Computed values

* orthorhombic Cu₃AgO₂ [Cmce, No. 64], +2% (001) biaxial strain, out-of-plane dimension fixed: PBE harmonic mean of the directional hole effective masses 0.556 mₑ
* MgZnO2 [Cm]: PBE (remark: doubtful) harmonic mean of the directional hole effective masses 0.827 mₑ
* α-PbCsBr₃, [110] axis strained uniaxially by +2.4%: PBEsol harmonic mean of the directional hole effective masses 0.138 mₑ, strain-induced change in total energy 1.009 meV per atom, σ_uniaxial (tensile > 0) 0.348 GPa; vs experiment: unstrained PbCsBr3 (Pnma): hole mass 0.26 m_e (angle-resolved photoelectron spectroscopy)
* Cs2TiF6 [P-3m1]: LDA harmonic mean of the directional hole effective masses 3.443 mₑ
* MoSSe, isolated sheet, uniaxial strain of +1.6% in the sheet plane, transverse to the shortest primitive vector, no Poisson relaxation: LDA (remark: doubtful) harmonic mean of the directional hole effective masses 0.634 mₑ
* cubic perovskite SnPbO₃: PBEsol (remark: doubtful) harmonic mean of the directional hole effective masses 1.414 mₑ
* Pb6SSe2Te3 [C2/m], +3.6% biaxial strain in the (001) plane, other dimensions held: LDA (remark: doubtful) harmonic mean of the directional hole effective masses 0.123 mₑ
* orthorhombic SiSe2 [Ibam], -1.5% biaxial strain in the (001) plane: r²SCAN+rVV10 harmonic mean of the directional hole effective masses 1.178 mₑ, strain-induced change in total energy 1.460 meV per atom, avg. in-plane stress (+ = tension) -0.458 GPa